{"compound": "monoclinic BiLaOS2", "method": "DD-r²SCANH with spin-orbit coupling", "calculated E_gap [eV]": 0.88, "experiment": "BiLaOS2 (layered BiS2-type, P4/nmm): band gap 1.1 eV (ceramic, 300 K, ultraviolet photoemission)"}
{"compound": "tetragonal Li5Rh6Ru4Si5", "space_group": "I4/mmm", "method": "r²SCAN", "magnetization M [μ_B/atom]": 0.00}
{"compound": "AlAsO4", "space_group": "I41md", "method": "r²SCAN", "calculated density [g/cc]": 5.12, "signed distance to the hull of all other phases (positive above) [meV per atom]": 22, "cohesive energy (E_coh) [eV/atom]": 5.12, "experiment": "AlAsO4 (trigonal, P3121): density 3.359 g/cm³"}
{"compound": "La13Rh4Sb9Te4", "space_group": "R3", "method": "PBEsol", "calculated density [g/cc]": 6.95, "total density of states (TDOS) at EF [per eV per atom]": 0.21}
{"compound": "SrCd4", "space_group": "I4/mmm", "method": "r²SCAN", "magnetization M [μ_B/atom]": 0.00}
{"compound": "tetragonal BiPa2U", "space_group": "P4/mmm", "method": "r²SCAN", "magnetization M [μ_B/atom]": 0.00}
{"compound": "spinel CdTe4Y2", "space_group": "Fd-3m", "method": "r²SCAN+rVV10", "calculated density [g/cc]": 5.41, "signed distance to the hull of all other phases (positive above) [meV per atom]": 20, "cohesive energy (E_coh) [eV/atom]": 4.19}
{"compound": "tetragonal Ca4MnO5", "space_group": "I4/mmm", "method": "r²SCAN+U", "formation enthalpy [eV/atom]": -3.01}
{"compound": "monoclinic FeNiO4V", "space_group": "Cm", "method": "r²SCAN+U", "volume per atom [Å^3/atom]": 10.5}
{"compound": "Cr4ZnSb4Te", "space_group": "R3m", "method": "r²SCAN", "remark": "the magnetic order is undecided", "largest atomic magnetic moment [μB]": 3.39, "absolute spin polarisation at the Fermi level [%]": 70}
{"compound": "CrVF5", "space_group": "C2/c", "method": "r²SCAN+U+rVV10", "calculated smallest direct gap [eV]": 1.32}
{"compound": "orthorhombic K5S3Tl", "space_group": "Imm2", "method": "r²SCAN+rVV10", "magnetization M [μ_B/atom]": 0.00}